crystal, space group, functional, result, measured
ST12 Ge, -, r²SCAN, density 5.770 g/cm³; mean distance to the nearest neighbour 2.484 Å; lattice constant a 5.946 Å; lattice constant c 7.095 Å; shortest distance from Ge to another atom 2.484 Å, "density 5880 kg/m³ (γ, tP12, metastable, decompressed from high pressure), a = 5.93, c = 6.98 Å (γ, tP12, metastable, decompressed from β-Ge)"
BiOI, C2/m, r²SCAN+D3(BJ), density 7.268 g/cm³; mean distance to the nearest neighbour 2.439 Å; lattice constant a 11.68 Å; lattice constant b 4.164 Å; lattice constant c 7.264 Å; β of the conventional cell 114.5 °, BiOI (P4/nmm): density 7.922 g/cm³
Sn3Ge3Pb2, R3m, r²SCAN, density 6.402 g/cm³; mean distance to the nearest neighbour 2.656 Å; lattice constant a 4.489 Å; lattice constant c 44.08 Å; mean distance from the Pb site to its 4 nearest neighbours 2.796 Å, -
MgCuAgSiSe4, I-4, HSE, density 4.721 g/cm³; mean distance to the nearest neighbour 2.394 Å; lattice constant a 5.772 Å; lattice constant c 11.39 Å; mean distance from Cu to its 4 nearest neighbours 2.442 Å; mean distance from Ag to its 4 nearest neighbours 2.633 Å, -
HfRu3N4, Pm-3m, r²SCAN, density 10.76 g/cm³; mean distance to the nearest neighbour 2.181 Å; lattice constant a 4.363 Å; mean distance from the Ru site to its 6 nearest neighbours 2.181 Å, -
Cd3SSe2, P3m1, r²SCAN, density 5.263 g/cm³; mean distance to the nearest neighbour 2.601 Å; lattice constant a 4.279 Å; lattice constant c 10.49 Å; mean distance from the Cd site to its 4 nearest neighbours 2.622 Å, -
TaRu2Al, I-4m2, r²SCAN, density 11.61 g/cm³; mean distance to the nearest neighbour 2.599 Å; lattice constant a 3.675 Å; lattice constant c 8.684 Å; mean distance from the Al site to its 12 nearest neighbours 2.762 Å, -
K3AuSe2, R-3c, r²SCAN, density 3.747 g/cm³; mean distance to the nearest neighbour 2.873 Å; lattice constant a 8.922 Å; lattice constant c 18.21 Å; mean distance from the K site to its 6 nearest neighbours 3.395 Å, "a = 8.903, c = 18.09 Å (diffraction)"
Ca3SeSiC2, Cmmm, r²SCAN, density 2.362 g/cm³; mean distance to the nearest neighbour 2.198 Å; lattice constant a 5.445 Å; lattice constant b 11.88 Å; lattice constant c 5.465 Å; mean distance from C to its nearest neighbour 1.709 Å, -
TaZrWSi6, Fmm2, r²SCAN, density 7.809 g/cm³; mean distance to the nearest neighbour 2.627 Å; lattice constant a 4.655 Å; lattice constant b 8.195 Å; lattice constant c 13.93 Å; mean distance from the Zr site to its 10 nearest neighbours 2.727 Å, -
CrRu3, Pm-3m, r²SCAN, density 11.26 g/cm³; mean distance to the nearest neighbour 2.646 Å; lattice constant a 3.742 Å; mean distance from the Ru site to its 12 nearest neighbours 2.646 Å, -
BaOBr, C2/m, HSE06+D3, density 4.907 g/cm³; mean distance to the nearest neighbour 2.413 Å; lattice constant a 6.998 Å; lattice constant b 5.751 Å; lattice constant c 7.861 Å; β of the conventional cell 93.78 °, -
ZrGe, F-43m, r²SCAN, density 4.743 g/cm³; mean distance to the nearest neighbour 2.651 Å; lattice constant a 6.122 Å; shortest distance from Zr to another atom 2.651 Å, -
Cu4PtAl5, P4/mmm, r²SCAN, density 7.303 g/cm³; mean distance to the nearest neighbour 2.575 Å; lattice constant a 3.046 Å; lattice constant c 14.32 Å; mean distance from the Cu site to its 14 nearest neighbours 2.748 Å, -
Ru2Ni2GeSi, P4mm, r²SCAN, density 9.176 g/cm³; mean distance to the nearest neighbour 2.361 Å; lattice constant a 3.525 Å; lattice constant c 6.120 Å; mean distance from the Ru site to its 13 nearest neighbours 2.778 Å, -
MgPbSeS, P1, HSE, density 5.338 g/cm³; mean distance to the nearest neighbour 2.579 Å; lattice constant a 4.065 Å; lattice constant b 7.135 Å; lattice constant c 7.693 Å; mean distance from the Pb site to its 4 nearest neighbours 2.993 Å, -